crystal, space group, method, result, lab value
Sr2AgF8, Immm, r2SCAN, "m*h,b 10 m_0", -
Rb3Sr2PaSe6, C2/m, r2SCAN+rVV10, "a-axis hole effective mass 1.9 m_0; m*h,b 2.4 m_0; effective mass of holes along c* 10 m_0", -
Ca2UO5, P21/c, r2SCAN, "m*h,b 2.8 m_0; m* of holes at 3° from the a-axis 8.3 m_0", -
OS₃Sn₄, Pmn2₁, r2SCAN+rVV10, "mh* along c 0.28 m_0; m*h,b 0.59 m_0; a-axis hole effective mass 1.6 m_0", -
As₂I₃PSr₆, C2/m, r2SCAN+rVV10, "m* of holes at 2° from the a-axis 3.1 m_0; m*h,b 3.1 m_0; hole eff. mass (2° from ab-plane normal) 4.3 m_0", -
F₆GaNaSi, P312, r2SCAN, ab-plane hole mass 2.1 m_0; mh* along c 1.5 m_0, -
BiPm₃S₈Tl₄, R3̄m, r2SCAN+rVV10, ab-plane hole mass 0.52 m_0; mh* along c 0.25 m_0, -
Cl₆FePt, C2/c, r2SCAN+U+rVV10, "m*h,b 18 m_0", -
C16H14CuN8, P21/c, r2SCAN+rVV10, m* of holes at 7° from the a-axis 38 m_0, -
La₂MnO₆Rh, C2/m, r2SCAN+U, "effective hole mass mh along the reciprocal axis a* 0.77 m_0; mh* along c 4.2 m_0; m*h,b 6.4 m_0", -
Ac₂At₂Pb, R3̄m, r2SCAN+rVV10, ab-plane hole mass 1.0 m_0; mh* along c 10 m_0, -
LaAuSnTe3, Cmcm, r2SCAN+rVV10, "a-axis hole effective mass 0.18 m_0; m*h,b 0.50 m_0; mh* along c 1.4 m_0", -
CaLa₂O₆V, P2₁/c, r2SCAN+U, "m*h,b 4.0 m_0; hole effective mass mh* at 22° to the [101] axis 5.8 m_0; hole effective mass mh* at 13° to the [101̄] axis 31 m_0", -
K3LaCl6, P21/c, r2SCAN+rVV10, "hole eff. mass (2° from ab-plane normal) 7.4 m_0; m*h,b 42 m_0; m* of holes at 2° from the a-axis 45 m_0", -
At₂Ce₂Pb, P3̄m1, r2SCAN+rVV10, ab-plane hole mass 22 m_0, -
rhombohedral AlBiO₃, R3c, r2SCAN, ab-plane hole mass 2.6 m_0; mh* along c 3.5 m_0, -
YAlGeO5, Pbam, r2SCAN, "m*h,b 3.6 m_0; a-axis hole effective mass 6.3 m_0; mh* along c 18 m_0", -
CaCr₄O₁₆P₄, P1, r2SCAN+U, a-axis hole effective mass 3.6 m_0, -
P₁₅Rb, P1̄, r2SCAN+rVV10, hole effective mass mh* at 7° to the [11̄0] axis 1.8 m_0; hole effective mass mh* at 4° to the [111] axis 4.7 m_0; hole effective mass mh* at 15° to the [111̄] axis 13 m_0, -
BaRh₄Se₈, C2/m, r2SCAN, "effective hole mass along a direction tilted 4° from the c axis 0.31 m_0; m*h,b 2.6 m_0; m* of holes at 4° from the normal to (100) 3.3 m_0", -
Cs₂F₆GdRb, P2₁/c, r2SCAN, "m*h,b 19 m_0; m* of holes at 2° from the a-axis 20 m_0; hole eff. mass (2° from ab-plane normal) 22 m_0", -
C12H12Ho2N2O16, P-1, r2SCAN+rVV10, hole effective mass mh* at 20° to the [11̄0] axis 4.8 m_0; m* of holes at 24° from the a-axis 6.6 m_0; hole eff. mass (10° from ab-plane normal) 20 m_0, -
CsF₈NbTl₂, P2/m, r2SCAN, "m*h,b 1.2 m_0; m* of holes at 3° from the normal to (100) 6.6 m_0; effective hole mass along a direction tilted 3° from the c axis 27 m_0", -
Cl₉Cs₃Pb₂Sr, P3̄m1, r2SCAN+rVV10, ab-plane hole mass 0.66 m_0; mh* along c 0.67 m_0, -
Cl₈Sr₂TlY, P2/m, r2SCAN+rVV10, "effective hole mass mh parallel to [101̄] 0.85 m_0; m*h,b 0.99 m_0; effective hole mass mh parallel to [101] 42 m_0", -
SeSn, I4mm, r2SCAN+rVV10, ab-plane hole mass 0.14 m_0; mh* along c 0.16 m_0, "SeSn (orthorhombic Pnma layered): hole mass 0.16 m_e (single crystal, along c, 20 K, ARPES); SeSn (orthorhombic, distorted NaCl, Pnma): hole mass 0.15 m_e"
BLaO₆W, P2₁, r2SCAN, "m*h,b 1.6 m_0; m* of holes at 24° from the normal to (100) 8.6 m_0; hole effective mass mh* at 5° to the [101̄] axis 14 m_0", -
F₂Li₂O₂V, Cm, r2SCAN+U, "m*h,b 3.8 m_0; m* of holes at 2° from the normal to (100) 13 m_0; effective hole mass along a direction tilted 2° from the c axis 28 m_0", -
Cs₂F₂I₄Ti, C2/m, r2SCAN+rVV10, "hole effective mass mh* at 15° to the [101] axis 1.1 m_0; hole effective mass mh* at 23° to the [101̄] axis 2.2 m_0; m*h,b 2.6 m_0", -
CaF₅Sb, Pbcm, r2SCAN, "mh* along c 3.4 m_0; a-axis hole effective mass 8.8 m_0; m*h,b 14 m_0", -
C₄H₅N₃O₂, P2₁/c, r2SCAN+rVV10, "a-axis hole effective mass 2.9 m_0; m*h,b 36 m_0", -
F₆PbTh, P2/c, r2SCAN+rVV10, "m* of holes at 14° from the normal to (100) 0.93 m_0; m*h,b 3.1 m_0; effective hole mass along a direction tilted 14° from the c axis 4.0 m_0", -